Simulation summary

At the rev-vdW-DF2 level, PdSeS (space group Pca21, orthorhombic) (remark: doubtful) shows an electronic DOS in a window of about ±0.4 eV centered on the Fermi energy of 0.196 states/eV per atom. At the LDA level, a (11-20) slab of AlGa2As3 (space group P3m1, trigonal) (4.0 Å thick) (remark: doubtful: it includes the strain energy of another functional's geometry) shows a γ_surf of 0.7 J/m^2. According to LDA, a (010) slab of ferroelectric orthorhombic hafnium dioxide (15.1 Å thick) (remark: doubtful: it includes the strain energy of another functional's geometry) has a γ_surf of 2.3 J/m^2. At the HSE06@PBE level, an isolated sheet of SnPtS2Se2 (space group Pm, monoclinic) (layer number N = 1) shows a calculated E_g^dir of 2.033 eV. At the PBE level, a (100) slab of D022 VNi3 (3.5 Å thick) shows a vacuum work function of 4.7 eV. At the RPBE+D3(BJ) level, BiSbTe3 (space group P21/m) shows a calculated band gap of 0.2 eV. At the PBEsol level, substitutional Hf on the Nb site (site 2 of 2) in Nb2AsP (space group Pc, monoclinic) (sublattice concentration 1/16) shows a calculated energy gap between occupied and unoccupied states of 0.000 eV. According to rev-vdW-DF2, an isolated sheet of PbSi3C3Sn (space group R3m, rhombohedral) (layer number N = 1) has an electronic DOS in a window of about ±0.2 eV centered on the Fermi energy of 0.233 states/eV per atom. According to PBE, half-Heusler TiNiSi has a calculated E_g^dir of 1.278 eV. As measured, Co (fcc, Fm-3m) has a work function of 5 eV. According to PBEsol, the (110) surface of Co (space group Fm-3m) (7.4 Å film) has a vacuum work function of 4.5 eV. According to HSE06@PBE, antifluorite dipotassium telluride has a calculated E_g^dir of 2.896 eV. At the r2SCAN+D3(BJ) level, a sheet of WSSe (space group Cm) (1 layer) shows a cleavage energy of 0.4 J/m^2. According to TPSS, substitutional Al on the Mg site in Mg2Sc (space group P63/mmc, hexagonal) (25% Al-doped) has an electronic DOS in a window of about ±0.4 eV centered on the Fermi energy of 0.940 states/eV per atom. At the PBE level, lithium cobaltate (LiCoO2) (space group P4/mmm, tetragonal) shows a cell length a of 2.947 angstrom and a lattice parameter c of 3.776 angstrom. According to PBEsol, the (0001) surface of Mg3Au (space group P63/mmc) (4.2 Å film) has an average distance from each atom to its closest neighbor of 2.749 angstrom, a film thickness measured between the outermost atomic centers of 2.816 angstrom and a shortest interatomic distance of 2.682 angstrom. At the PBE level, a (001) slab of LiScTe4 (space group P21/c, monoclinic) (3.5 Å thick) shows an E_vac − E_VBM of 4.7 eV. According to PBE, the (010) surface of SnSiO4 (space group Cmmm) (9.7 Å film) has an electron affinity (EA) of 5.6 eV. According to PBEsol, NbW3 (space group P4/mmm, tetragonal) has a G_VRH of 128.2 GPa, a Young's modulus (Voigt–Reuss–Hill average) of 334.9 GPa, a polycrystalline Poisson's ratio ν (Hill average) of 0.306, a polycrystalline longitudinal sound velocity of 5.246 km/s, a shear sound speed (polycrystalline) of 2.774 km/s and a Debye temperature Θ_D from the average sound velocity of 365.9 K. At the PBE level, a sheet of AlIn7Ga4Te2Se10 (remark: doubtful: it includes the strain energy of another functional's geometry) shows a formation energy from the elements of -0.5 eV/atom. At the PBE level, a (10-10) slab of L11 CoPt (space group R-3m, rhombohedral) (3.9 Å thick) shows an average distance from each atom to its closest neighbor of 2.488 angstrom, a film thickness measured between the outermost atomic centers of 2.559 angstrom and a shortest interatomic distance of 2.378 angstrom. At the PBE level, a neutral Rb vacancy defect (8-fold site) in Rb3NbO8 (space group I-42m, tetragonal) (24-atom supercell) shows a net magnetic moment of the simulation cell (spin only) of 1 μ_B and a maximum site-projected spin moment of 0.072 μ_B. According to PBE, Ag3BiSe3 (space group R3c, rhombohedral) has a directionally averaged hole effective mass (harmonic mean) of 0.380 mₑ. According to PBE+D3, a (11-20) slab of HgZnSeTe (space group R3m, rhombohedral) (8.6 Å thick) has an electron affinity (EA) of 4.3 eV. In the lab, HfSiO4 (I41/amd) shows a formation enthalpy of -2050 kJ/mol (powder, 298 K, drop solution calorimetry). According to PBEsol, HfSiO4 (space group F-43m) has a formation energy from the elements of -3.1 eV/atom.